[PBE] beta-YPS: calculated lowest direct bandgap = 5.009 eV
[WC] GeSiCSn (P3m1), (11-20) surface, 7.4 Å film: calculated E_g = 0.3 eV
[PBE+D3(BJ)] ordered AlTe0.5Se0.5 (R3m, #160): lattice parameter a = 3.901 Å, c-axis lattice parameter = 24.92 Å
[r2SCAN] Li3Cl2I (I4/mmm, #139), (110) face, 13.7 Å slab: slab thickness between the outermost nuclei = 12.01 Å
[PBE] ordered Na0.75Li0.25I (R-3m, #166): E_f = -1.4 eV per atom
[LDA] Ge2BiSbTe5 (Cm), (010) surface, 6.1 Å film: ionization energy = 4.7 eV
[r2SCAN] VTaO5 (P2_1/m, #11): mean atomic volume = 13 Å3/atom [experiment: VTaO5 (Pnma): volume 16.19 Å³/atom (diffraction)]
[PET-OMAD-S (machine-learned potential)] InSc3GaYN6 (Cm, #8): E_f = -1.3 eV per atom
[PBE+D3(BJ)] ordered InSe0.5S0.5 (P6_3mc, #186): mean atomic volume = 28 Å3/atom
[PBEsol] NiPt2Fe (Pmmm, #47), (110) face, 6.5 Å slab: average nearest-neighbor distance = 2.579 Å, slab thickness between the outermost nuclei = 4.257 Å, shortest interatomic distance d_min = 2.561 Å
[r2SCAN] ordered Al0.25In0.75P (P-43m, #215), neutral P self-interstitial, supercell size: 32 atoms, reference: pure elements: E_f = 3.0 eV
[PET-MAD-S 1.6+D3(BJ) (machine-learned potential)] ordered MoS1.5Te0.5 (P-6m2, #187), Te-site Sb, 1-in-6 replacement: energy of substitution = 0.4 eV
[PBEsol] gold diantimonide (Pa-3, #205), (001) face, 6.7 Å slab: D(E) averaged from about 0.2 eV below to about 0.2 eV above E_F = 0.622 states/eV per atom
[PBE] Si2CN4 (Aea2, #41), (100) face, 11.1 Å slab: calculated E_g = 3.7 eV
[PBE] galena (lead monosulfide), (001) face, 18.1 Å slab: ionization energy = 4.5 eV [experiment: PbS (Fm-3m): ionisation energy 5 eV (photoemission threshold)]
[LAK] ordered In0.75Ga0.25N (P3m1, #156), neutral N vacancy (site 3 of 4), simulation box of 32 atoms (remark: doubtful): net spin magnetization integrated over the cell = 0.250 μB, largest atomic spin magnetic moment = 0.039 μB
[PBEsol] Si (C2/m), (001) surface, 17.4 Å film, hydrogen-capped: calculated E_g = 0.8 eV [experiment: bulk Si (phase not stated): band gap 1.12 eV (near room temperature)]
[PBE+D3(BJ)+U] Zn3Cd2MgS3Se3 (P31m, #157): mean atomic volume = 23 Å3/atom
[PBE+D3(BJ)-ATM+SOC] platinum diantimonide (P-3m1, #164), (10-10) face, 6.9 Å slab: electron work function = 4.5 eV
[AM05] YThNi4B4C2 (Cmmm) (remark: doubtful: it includes the strain energy of another functional's geometry): E_f = -0.5 eV per atom
[PBEsol] AlRu2Ta (P4/mmm, #123), (110) face, 6.6 Å slab: D(E) averaged from about 0.2 eV below to about 0.2 eV above E_F = 0.771 states/eV per atom
[PBE+D3(BJ)] ordered In0.25Ga0.75Te0.125Se0.875 (P3m1, #156), Ga-site Sn (site 2 of 6), 16.7% Sn substitution: lattice parameter a = 3.874 Å, c-axis lattice parameter = 32.84 Å, ⟨d_NN⟩ (dopant site, 4-fold coordination) = 2.847 Å, change in average atomic volume = 1.275 %
[PBEsol] ordered Ga0.5Al0.5Sb (P3m1, #156), neutral Sb-on-Ga antisite (site 2 of 3), simulation box of 36 atoms: calculated HOMO-LUMO gap = 0.000 eV
[LDA] CrBiS2Br2 (Pmm2, #25), freestanding sheet, thickness of 2 layers (remark: doubtful): electron work function = 6.2 eV
[PET-OMat-S (machine-learned potential)] CdPtY (I4mm, #107), (110) face, 10.3 Å slab: E_surf = 0.8 J/m²
[PBE] NiTiSi4 (R-3m, #166): D(E) averaged from about 0.4 eV below to about 0.4 eV above E_F = 0.363 states/eV per atom
[CHGNet 0.3.0+D3(BJ) (machine-learned potential)] 1T-hafnium(IV) selenide (P-3m1, #164), freestanding sheet, 1-layer: energy of cleavage = 0.4 J/m²
[PBEsol] AlIn2P3 (Imm2, #44), (010) face, 6.1 Å slab: ionization energy = 5.3 eV
[r2SCAN] ordered In0.5Ga0.5As0.75Sb0.25 (Pm, #6), neutral Ga-on-As antisite (site 3 of 3), simulation box of 32 atoms: calculated HOMO-LUMO gap = 0.000 eV
[PBEsol] Si2CGe (R3m, #160), C-site As (site 2 of 2), 1-in-8 replacement: D(E) averaged from about 0.4 eV below to about 0.4 eV above E_F = 0.161 states/eV per atom
[PBE+D4] bismuth antimonate (Cmmm, #65), (010) face, 14.9 Å slab: calculated E_g = 1.1 eV
[PBE+D3] GeSSe (P3m1, #156), freestanding sheet, 1-layer: E_f = -0.1 eV per atom